Calculated properties

## La<sub>2</sub>LuAlO<sub>6</sub> in No. 12, -3.6% axial strain along [010] at fixed cross-section
PBE0@PBE results
calculated band gap: 6.79 eV

## Ni6AlGe in P4/mmm, +1.2% shear strain between [001] and [110]
PBE results
calculated band gap: 0.00 eV

## Zr<sub>3</sub>Ti<sub>2</sub>N<sub>5</sub> in No. 12, [001]–[010] shear strain: +6.75%
r2SCAN results
calculated band gap: 0.00 eV

## In<sub>2</sub>S<sub>2</sub>Se in No. 9
PBEsol results
calculated band gap: 0.00 eV

## ZrTi in Pm-3m
PBEsol results
calculated band gap: 0.00 eV

## NaCl-type barium monotelluride
PBE results
calculated band gap: 1.65 eV

## ZrHfO<sub>4</sub> in No. 115
HSE06 results
calculated band gap: 5.90 eV

## NiPtAg<sub>2</sub>Cu<sub>4</sub> in No. 123, +1.2% biaxial strain parallel to (001)
r2SCAN results
calculated band gap: 0.00 eV

## Mg<sub>2</sub>Cd<sub>3</sub>STe<sub>4</sub> in No. 8, ε_[010] = -2.4%, uniaxial
HSE06@PBE results
calculated band gap: 1.70 eV

## MgHg2S2Se in P3m1
LDA results
calculated band gap: 0.00 eV

## GaAl<sub>3</sub>O<sub>6</sub> in No. 146, [1-100]–[11-20] shear strain: +6.75%
HSE06 results
calculated band gap: 6.22 eV
experiment: GaAl3O6 (alloy, R-3c): band gap 7.88 eV (film, XPS energy-loss onset)

## Sc2InGaO6 in R3
HSE06 results
calculated band gap: 4.96 eV

## Al<sub>2</sub>PAs in No. 8
PBEsol results
calculated band gap: 1.31 eV

## MgCd2Te3 in Cmc21
HSEsol results
calculated band gap: 1.92 eV

## MgZnAsF in No. 187
HSE06 results
calculated band gap: 0.79 eV

## hexagonal GeSb4Te7 in P-3m1, +1% biaxial strain in the (0001) plane, other dimensions held
LDA results
remark: doubtful: the gap is so narrow that the bands may be crossed or inverted
calculated band gap: 0.10 eV
experiment: GeSb4Te7 (amorphous): optical gap 0.5 eV (film, optical transmission)

## niobium tungsten rhenium sulfide NbW2ReS8 in #25
r²SCAN+D3(BJ) results
calculated band gap: 0.00 eV

## LaNbO4 in P-4m2
HSE03 results
calculated band gap: 2.47 eV
experiment: LaNbO4 (C2/c): optical gap 4.35 eV (from a fit that allows for excitons, at an unstated temperature, by diffuse reflectance, on a powder)

## hafnium(IV) oxide (HfO<sub>2</sub>), nanosheet
HSE06@PBE results
calculated band gap: 5.17 eV

## ThB12 in Fm-3m, at 5 GPa
r²SCAN+rVV10 results
calculated band gap: 0.00 eV

## In<sub>2</sub>GaAlO<sub>6</sub> in No. 146, 2.5 GPa
PBE0 results
calculated band gap: 4.36 eV

## magnesium monoxide (MgO), ε_[111] = +1%, uniaxial
HSE06@PBE results
calculated band gap: 6.41 eV
experiment: unstrained MgO (rock-salt, Fm-3m): band gap 7.8 eV (approximate)

## SnGeSeTe, nanosheet
rSCAN results
calculated band gap: 0.83 eV

## GaAlN<sub>2</sub> in No. 6
PBE results
calculated band gap: 1.81 eV